[PBEsol] Mo3Nb in No. 123: lattice constant a = 4.468 Å, c-axis lattice parameter = 3.164 Å, density = 10.01 g/cm3, average nearest-neighbor distance ⟨dNN⟩ = 2.738 Å
[PBEsol] rock-salt ScS in Fm-3m, +3% biaxial strain in the (111) plane: lattice constant a = 5.199 Å, density = 3.649 g/cm3, average nearest-neighbor distance ⟨dNN⟩ = 2.600 Å, shortest S–X distance (X in the first shell) = 2.600 Å, longest S–neighbour distance in the first coordination sphere = 2.600 Å, ε⊥ (normal to the (111) plane) = -3.045 %; vs expt.: unstrained ScS (Fm-3m): a = 5.166 Å (diffraction); unstrained ScS (NaCl type, Fm-3m): density 3.66 g/cm³ (298 K)
[PBEsol] Sc2GaN3 in Immm: lattice constant a = 3.107 Å, cell parameter along the b axis = 4.459 Å, c-axis lattice parameter = 9.209 Å, density = 5.249 g/cm3, average nearest-neighbor distance ⟨dNN⟩ = 2.167 Å
[PBEsol] zincblende BP: lattice constant a = 4.521 Å, density = 3.004 g/cm3, average nearest-neighbor distance ⟨dNN⟩ = 1.957 Å, shortest B–X distance (X in the first shell) = 1.957 Å, longest B–neighbour distance in the first coordination sphere = 1.957 Å; vs expt.: a = 4.538 Å (zincblende, 298 K), density 2.89 g/cm³